Task: estimate the PBEsol result for monoclinic ZnWSe4 in P2/c.
Answer: GH 15.45 GPa, isotropic Young's modulus in the Voigt–Reuss–Hill (VRH) scheme 42.64 GPa, polycrystalline Poisson's ratio ν (Hill average) 0.380, polycrystalline longitudinal sound velocity 3.343 km/s, polycrystalline transverse sound velocity 1.470 km/s and Debye temperature ΘD from the average sound velocity 176.7 K

Task: estimate the r2SCAN result for tetragonal YLuSn in P4/nmm.
Answer: heat of formation -0.72 eV/atom

Experimentally, unstrained BaSi2 (Pnma) has a band gap of 1.3 eV.
Q: What does PBEsol give for EuGe2-type BaSi2 (uniaxial strain ε = -3% along [1-100])?
A: The calculated electronic band gap is 0.00 eV.

Task: estimate the PET-OMat-S (machine-learned potential) result for monoclinic Ir3Co4Ru in Cm.
Answer: lowest ω_opt(Γ) (< 0 if imaginary) 82.19 cm⁻¹

As measured, CdO (Fm-3m) has a volume of 12.94 Å³/atom (diffraction).
Task: estimate the LDA result for CdO in Fm-3m.
Answer: atomic volume 12.6 Å^3/atom

Q: What does PBEsol+DMFT give for Nb2Os in P-3m1?
A: The largest lasting magnetic moment of any d shell in the paramagnetic regime is 0.044 Bohr magnetons, the max. instantaneous d moment is 1.710 Bohr magnetons and the mass enhancement m*/m is 1.068.

Task: estimate the r2SCAN result for tetragonal Ra2Sr2SiGe in P-4m2.
Answer: density 4.743 g/cm3, mean nearest-neighbour distance 3.452 Å, lattice parameter a 5.649 Å, lattice constant c 7.987 Å and mean Ra-site bond distance (CN = 4) 3.459 Å

Task: estimate the HSE06 result for orthorhombic CaZrO3 in Pnma (at 8 GPa).
Answer: calculated Eg^dir 5.789 eV

Task: estimate the LDA result for rhombohedral IrCo2CuAl4 in R-3m.
Answer: atomic volume 11.9 Å^3/atom

Q: What does SevenNet-l3i5 (machine-learned potential) give for trigonal BaRuGeO6 in P312?
A: The lowest ω_opt(Γ) (< 0 if imaginary) is 79.00 cm⁻¹.

Task: estimate the PET-OMAD-S (machine-learned potential) result for monoclinic SnSi6CGe6 in Cm.
Answer: lowest ω_opt(Γ) (< 0 if imaginary) 47.95 cm⁻¹

Task: estimate the SevenNet-l3i5 (machine-learned potential) result for monoclinic AgAu4PdSn2 in Pm (Pm ordered phase, 56% dissimilar pairs).
Answer: heat of formation -0.10 eV/atom

Task: estimate the PBEsol result for orthorhombic Zr2TiBi in Cmcm (remark: doubtful).
Answer: atomic volume 21.7 Å^3/atom

Task: estimate the HSE06 result for trigonal MgGeZnSe3 in P3m1 (remark: doubtful: it includes the strain energy of another functional's geometry).
Answer: heat of formation -0.68 eV/atom

Q: What does LDA give for rhombohedral TaS2 in R-3m (uniaxial strain ε = -2% along [11-20])?
A: The electronic DOS in a window of about ±0.2 eV centered on the Fermi energy is 0.459 states/eV per atom, the avg. Fermi velocity vF is 5.611 10⁵ m/s, the strain energy is 4.361 meV/atom and the uniaxial stress (tension positive) is -3.679 GPa.

Task: estimate the HSE06 result for Pd8In2SnPbSb4 in Cmmm.
Answer: calculated electronic band gap 0.00 eV